Computed values

When pyrargyrite (Ag3SbS3) (+2.4% biaxial strain parallel to (0001), zero out-of-plane strain) is calculated with HSE06@PBE, the calculated energy gap is 1.3 eV. Measurements on unstrained Ag3SbS3 (pyrargyrite, R3c) find a band gap of 1.8 eV.

We ran GGA-PBE on WVO4 (Cmmm) (+1% strain applied along the [010] axis) and found that its a-axis length is 6.646 Å, its cell parameter along the b axis is 6.921 Å, its lattice parameter c is 2.852 Å, its density is 7.564 g cm⁻³, its mean nearest-neighbour distance is 1.974 Å and its d_min(O–first shell) is 1.942 Å.

We ran GGA-PBE on cubic PbHfO3 (Pm-3m) and found that its Hill-averaged shear modulus G_H is 86.06 GPa, its Young's modulus (Voigt–Reuss–Hill average) is 220.1 GPa, its elastic modulus C11 is 324.4 GPa, its elastic modulus C12 is 86.46 GPa and its elastic modulus C44 is 69.13 GPa.

When HfTaNbSi3 (I4mm) is calculated with GGA-PBEsol, the ΔH_f is -0.3 eV atom⁻¹.

When BaCaSn2O6 (P4/mmm) is calculated with HSE06@PBE, the calculated energy gap is 3.0 eV.

We ran GGA-PBEsol on HfTiO4 (P2_1) and found that its volume per atom is 10 Å³/atom.

We ran r2SCAN+rVV10 on PtTe2 (P-3m1) and found that its volume per atom is 25 Å³/atom. In the lab, PtTe2 (P-3m1) shows a volume of 24.43 Å³/atom (diffraction).

We ran GGA-PBE on SnSi3C4 (P-43m) and found that its ΔH_f is 0.1 eV atom⁻¹.

We ran r²SCAN on Ge2SeTe (Cm) and found that its volume per atom is 26 Å³/atom.

We ran DFT-LDA on TiIn3O6 (R3) and found that its total magnetic moment per atom is 0.0 Bohr magnetons per atom.

When Cu3Au-type Pt3Cd (using the Pt3Zn cell parameters) is calculated with GGA-PBEsol, the mean nearest-neighbour distance is 2.740 Å and the average of the 12 shortest interatomic distances from the Cd site is 2.740 Å.

We ran EAM (force field) on Fe2CoPtNi8 (Amm2) and found that its volume per atom is 11 Å³/atom.

We ran GGA-PBEsol on CsScCl4 (P4_2/nmc) (-1% equibiaxial strain in (001)) and found that its volume per atom is 37 Å³/atom.

When wurtzite InP (P6_3mc) is calculated with GFN1-xTB (tight binding), the volume per atom is 27 Å³/atom. In experiments on InP (F-43m), the volume is 25.03 Å³/atom (diffraction).

We ran r²SCAN on Na2V3S6Te (P-62m) and found that its a-axis length is 5.598 Å, its lattice parameter c is 8.335 Å, its density is 3.808 g cm⁻³, its mean nearest-neighbour distance is 2.447 Å, its d_min(Te–first shell) is 2.765 Å and its d_max from Te to its first coordination shell is 2.765 Å.

When SrMg2Bi2 (P-3m1) (-1.2% strain applied along the [11-20] axis) is calculated with GGA-PBEsol, the volume per atom is 31 Å³/atom.

When MgZnSi2N4 (P21) (-4.5% uniaxial strain along [001]) is calculated with GGA-PBE, the a-axis length is 5.371 Å, the cell parameter along the b axis is 5.106 Å, the lattice parameter c is 6.109 Å, the density is 4.002 g cm⁻³, the mean nearest-neighbour distance is 1.815 Å and the d_min(Si–first shell) is 1.732 Å.

When Ge4SSe2Te (Pmm2) is calculated with GGA-PBEsol, the ΔH_f is -0.2 eV atom⁻¹.

When Sr2AlNbO6 (P4/mmm) is calculated with HSE, the calculated minimum vertical band gap is 2.407 eV.

When Al3B5N8 (Cm) (+2% strain applied along the [100] axis) is calculated with PBEsol+D3(BJ) (remark: doubtful), the directional harmonic mean hole mass ⟨1/m_h*⟩⁻¹ is 0.771 m0.

We ran WC on GaAlP2 (P-4m2) (+3% strain applied along the [100] axis) and found that its energy difference ΔE with respect to the unstrained lattice is 7.142 meV atom⁻¹ and its tension-positive uniaxial stress is 3.691 GPa.

When CoPt (Pm-3m) is calculated with GGA-PBE, the electronic DOS in a window of about ±0.2 eV centered on the Fermi energy is 1.664 states/eV per atom, the degree of spin polarisation around E_F is -86.55 % and the largest on-site spin moment is 1.973 Bohr magnetons. In experiments on CoPt (P4/mmm), the ordered moment is 1.7 μB (for Co, on a powder).

We ran GGA-PBE on HfZrTaN3 (P3m1) and found that its ΔH_f is -1.5 eV atom⁻¹.

We ran GW (G₀W₀@PBE) on CsCl-type NaBr and found that its calculated energy gap is 5.3 eV. Measurements on NaBr (Fm-3m) find a band gap of 7.1 eV.